First-principles data

As measured, undoped LaAlO3 (R-3c) has a band gap of 5.6 eV (single crystal, optical measurement). With vdW-DF2, we obtain for Ni substituting for Al in rhombohedral LaAlO3 [R-3c] (12.5% Ni) (remark: doubtful) a calculated width of the largest electronic gap close to EF of 1.893 eV.
With vdW-DF3-opt2, we obtain for a neutral Bi-on-Sc antisite in BiO3Sc [R-3] (30-site supercell, all Δμ = 0 relative to the elemental phases) an E_form of 6.38 eV.
Calculations on a neutral C-on-N antisite (site 2 of 3) in C3N3Ti4V2 [P3m1] (48-site supercell, all Δμ = 0 relative to the elemental phases) with HSE (remark: doubtful: it includes the strain energy of another functional's geometry) yield an E_form of 1.26 eV.
Calculations on a neutral Br monovacancy in actinium oxybromide [P4/nmm] (24-site supercell, all Δμ = 0 relative to the elemental phases) with MACE-MPA-0+D3(BJ) (machine-learned potential) yield an E_form of 4.08 eV.
Calculations on the BCo6Sn2 (1 1 1) surface [Fm-3m] (thickness t = 8.6 Å) with r2SCAN+rVV10 (remark: doubtful: it includes the strain energy of another functional's geometry) yield a surface formation energy of 1.65 J m-2.
With GGA-PBEsol, we obtain for the CN2Nb3 (10-10) surface [P-62m] (thickness t = 8.9 Å) a surface formation energy of 2.96 J m-2.
With r2SCAN+SOC, we obtain for a Ta dopant on a Hf site in GeHf3Si2Ti3 [P31m] (1 of 9 replaced) (remark: doubtful: it includes the strain energy of another functional's geometry) a substitutional energy of 0.37 eV.
With GGA-PBEsol, we obtain for a Co dopant on a Ni site in Au6MgNi [P4/mmm] (1 of 4 replaced) a length of lattice vector a of 5.669 Å, a lattice constant c of 4.021 Å, an average of the 12 shortest interatomic distances from the doping site of 2.825 Å and a change in cell volume per atom of 0.176 %.
With r²SCAN, we obtain for the Cl6CsInMn (11-20) surface [P312] (thickness t = 6.5 Å) an ionization potential (IP) of 6.66 eV.
With optPBE-vdW, we obtain for Ba4Bi3FeO12 [Im-3m] a largest on-site spin moment of 3.448 μB.
Calculations on the plutonium diantimonide (1 1 0) surface [Cmce] (thickness t = 8.6 Å) with optPBE-vdW yield an electron work function of 3.89 eV.
With rMS-RPBEl, we obtain for Zn substituting for Ti (6-fold site) in Ti3C2Si [P63/mmc] (1 in 24) a density of states N(E) averaged over approximately EF ± 0.4 eV of 0.283 states/eV per atom.
With DFT-LDA, we obtain for the Al3NiSc3Si2 (10-10) surface [P-62m] (thickness t = 11.3 Å) an electron work function of 3.57 eV.
Calculations on the (110) surface of ScPtAgIn [F-43m] (11.6 Å film) with r²SCAN yield a surface formation energy of 1.15 J m-2.
Calculations on a Hg dopant on a Cd site (site 1 of 4) in Cd4Mg3Se2Te5 [P1] (1 of 8 replaced) with r²SCAN yield a length of lattice vector a of 4.524 Å, a b of 7.809 Å, a lattice constant c of 13.46 Å, an average of the 4 shortest interatomic distances from the doping site of 2.839 Å and a change in cell volume per atom of 0.059 %.
With r²SCAN, we obtain for a neutral Pd self-interstitial in Ag3Au12Pd [P4/mmm] (cell size N_atoms = 32) a density of states N(E) averaged over approximately EF ± 0.4 eV of 0.279 states/eV per atom.
Calculations on the η-AuSn4 (1 0 0) surface [Ccce] (thickness t = 13.1 Å) with GGA-PBEsol yield a surface formation energy of 0.69 J m-2.
Calculations on a P dopant on an O site (site 2 of 2) in palladium sulfate [C2/c] (1 of 32 replaced) with HSE yield a calculated width of the largest electronic gap close to EF of 2.179 eV, a calculated HOMO-LUMO gap of 2.179 eV, a total magnetic moment per cell of 1 μB and a largest on-site spin moment of 0.390 μB.
With r²SCAN, we obtain for the C3N2Ti8 (1 1 0) surface [C2/m] (thickness t = 15.4 Å) a density of states N(E) averaged over approximately EF ± 0.2 eV of 0.662 states/eV per atom.
Calculations on an O dopant on a N site in GeN2Sc3 [P63/mmc] (1 of 12 replaced) with r²SCAN (remark: doubtful) yield a substitutional energy of -2.24 eV.
Calculations on the (11-20) surface of MgCd2ZnS4 [R3m] (6.0 Å film) with HISS yield a CBM depth below vacuum of 3.32 eV.
Calculations on BiGaGeTe4 [R3m] with DFT-LDA yield a density of states N(E) averaged over approximately EF ± 0.2 eV of 0.289 states/eV per atom.
Calculations on the InNi2Np2 (1 0 0) surface [P4/mbm] (thickness t = 10.5 Å) with GGA-PBEsol (remark: not the ground state) yield an electron work function of 3.22 eV.
With PBEsol+DMFT, we obtain for CoCrGa2Ir2Ti2 [P-4m2] a maximum long-time d-shell magnetic moment in the paramagnetic phase of 2.198 μB and a highest instantaneous on-site magnetic moment of the d electrons of 2.809 μB.
Experiment gives GeO2 (amorphous) an optical gap of 5.6 eV (absorption edge, fused glass). Calculations on α-PbO2-type germanium dioxide with PBEsol+U yield a calculated width of the largest electronic gap close to EF of 2.101 eV and a calculated HOMO-LUMO gap of 2.101 eV.
With r2SCAN+SOC, we obtain for the AgPdSn4 (1 0 1) surface [P4/mmm] (thickness t = 3.8 Å) an electron work function of 4.37 eV.
With r²SCAN, we obtain for the Hf3MgPt2 (1 1 0) surface [Pmc21] (thickness t = 7.8 Å) a calculated E_gap of 0.00 eV.
Experiment gives undoped GdNbO4 (monoclinic fergusonite, C2/c) a band gap of 4.93 eV (powder, UV-vis diffuse reflectance). Calculations on a Br dopant on an O site (3-fold site) in gadolinium niobate [C2/c] (1 of 16 replaced) with DD-RSH-CAM yield a calculated width of the largest electronic gap close to EF of 3.221 eV, a calculated HOMO-LUMO gap of 2.285 eV, a total magnetic moment per cell of 27 μB and a largest on-site spin moment of 6.990 μB.
With HSE12s, we obtain for a neutral O interstitial in Ru6IrAg [P4/mmm] (32-atom cell) a density of states N(E) averaged over approximately EF ± 0.4 eV of 0.855 states/eV per atom.
Calculations on a neutral vanadium monovacancy in Pd2VZn [P4/mmm] (cell size N_atoms = 32) with r²SCAN yield a density of states N(E) averaged over approximately EF ± 0.4 eV of 0.681 states/eV per atom.
Measurements on undoped O4SbTa (Pna21) find a band gap of 3.7 eV (powder, diffuse reflectance). With HSE, we obtain for a Sn dopant on a Ta site in O4SbTa [Pnna] (1 of 8 replaced) a calculated width of the largest electronic gap close to EF of 3.913 eV and a calculated HOMO-LUMO gap of 0.000 eV.
With GGA-PBEsol, we obtain for a Cd dopant on a Si site (next to 3 Co and 6 Ti) in CoSiTi [P-62m] (1 of 9 replaced) (remark: doubtful: the average over energy may be far from the value at the Fermi level itself, and can even change the other way) a density of states N(E) averaged over approximately EF ± 0.4 eV of 0.747 states/eV per atom.